HSE gives RbNaTiO3 in C2/c a calculated minimum direct band gap of 5.44 eV, a calculated band gap with SOC of 5.38 eV, a density ρ of 3.77 g/cc and a decomposition energy (negative if stable) of -12 meV per atom.

HSE predicts that LiPH2S2 in C2/m has a calculated minimum direct band gap of 3.62 eV.

HSE gives Sr(NO3)2 in Pa-3 a calculated minimum direct band gap of 5.88 eV and a calculated band gap with SOC of 5.88 eV.

HSE gives Ba2SnTe3 in Pnma, orthorhombic a calculated minimum direct band gap of 1.56 eV and a calculated band gap with SOC of 0.94 eV.

HSE gives Ba2F5 in R-3m, rhombohedral a calculated minimum direct band gap of 3.25 eV.

HSE predicts that (NH3OH)2C4O4N10·H2O in P2_1, monoclinic has a calculated minimum direct band gap of 4.14 eV.

As measured, MgTe (F-43m) has a band gap of 3.67 eV (2 K). r²SCAN+rVV10 predicts that zinc-blende magnesium telluride has a calculated minimum direct band gap of 3.10 eV.

HSE gives SrCaLaSbO6 in P-1, triclinic a calculated minimum direct band gap of 5.69 eV.

HSE predicts that Ba3WO6 (tribarium tungstate) in Fm-3m, cubic has a calculated minimum direct band gap of 4.16 eV, a calculated band gap with SOC of 4.11 eV, a density ρ of 6.67 g/cc and a decomposition energy (negative if stable) of 102 meV per atom.

HSE predicts that InGeSe in R-3m, rhombohedral has a calculated minimum direct band gap of 0.79 eV and a calculated band gap with SOC of 0.76 eV.

HSE predicts that CdSb2Se4 in C2/m, monoclinic has a calculated minimum direct band gap of 1.64 eV and a calculated band gap with SOC of 1.37 eV.

HSE gives MgCd2Te2S in Cmc2_1, orthorhombic a calculated minimum direct band gap of 2.31 eV and a calculated band gap with SOC of 2.11 eV.

r²SCANh predicts that ZnSiAsP in I2_12_12_1, orthorhombic has a calculated minimum direct band gap of 1.95 eV, a calculated band gap with SOC of 1.85 eV, a density ρ of 4.12 g/cc and a decomposition energy (negative if stable) of 8 meV per atom.

HSE predicts that Ag2BeSnTe4 in I-4, tetragonal has a calculated minimum direct band gap of 1.19 eV and a calculated band gap with SOC of 0.88 eV.

HSE gives Tl2Zn3F8 in R-3m a calculated minimum direct band gap of 5.22 eV.

HSE gives CaHo2Te2Se2 in P2/m, monoclinic (remark: 4f levels left out) a calculated minimum direct band gap of 1.05 eV and a calculated band gap with SOC of 0.76 eV.

HSE predicts that LiCuAl2Te4 in I-42m has a calculated minimum direct band gap of 1.92 eV.

HSE predicts that CaZrGeO5 in P-1, triclinic has a calculated minimum direct band gap of 5.64 eV.

HSE predicts that BiAs2S4 in P1, triclinic has a calculated minimum direct band gap of 1.95 eV and a calculated band gap with SOC of 1.36 eV.

HSE gives ordered InSe0.5S0.5 in R3m, rhombohedral a calculated minimum direct band gap of 1.27 eV and a calculated band gap with SOC of 1.26 eV.

HSE predicts that ZnInAsSe in Pmn2_1, orthorhombic has a calculated minimum direct band gap of 1.09 eV.

r²SCAN+rVV10 predicts that CaLaMgTaO6 in P2_1, monoclinic (non-spin-polarized) has a calculated minimum direct band gap of 4.85 eV.

HSE gives Na2MgGeTe4 in I-42m, tetragonal a calculated minimum direct band gap of 0.95 eV and a calculated band gap with SOC of 0.92 eV.

HSE predicts that Sr2PdTiO6 in R-3, rhombohedral has a calculated minimum direct band gap of 2.38 eV.

HSE06+D3 gives BaCdSbF in P4/nmm, tetragonal a calculated minimum direct band gap of 0.87 eV, a calculated band gap with SOC of 0.63 eV, a density ρ of 6.59 g/cc and a decomposition energy (negative if stable) of -34 meV per atom.

HSE gives PbSnS2 in Pmc2_1, orthorhombic a calculated minimum direct band gap of 1.58 eV.

r²SCANh predicts that Mg4HfTi5O16 in Cm, monoclinic has a calculated minimum direct band gap of 4.19 eV, a calculated band gap with SOC of 4.08 eV, a density ρ of 4.45 g/cc and a decomposition energy (negative if stable) of 79 meV per atom.

r²SCAN+rVV10 gives Ca2CdBi2 in Cmc2_1, orthorhombic a calculated minimum direct band gap of 0.32 eV.

HSE06+D3 predicts that Ag2GeSe2S in Cmc2_1, orthorhombic has a calculated minimum direct band gap of 1.47 eV, a calculated band gap with SOC of 1.17 eV, a density ρ of 5.66 g/cc and a decomposition energy (negative if stable) of 33 meV per atom.

HSE gives InGaAsP in R3m, rhombohedral a calculated minimum direct band gap of 0.71 eV and a calculated band gap with SOC of 0.59 eV.

HSE gives Ba2ZnWO6 (barium zinc tungstate) in Fm-3m, cubic a calculated minimum direct band gap of 4.58 eV.

r²SCAN gives BaIn2F8 in C2/m, monoclinic a calculated minimum direct band gap of 4.73 eV.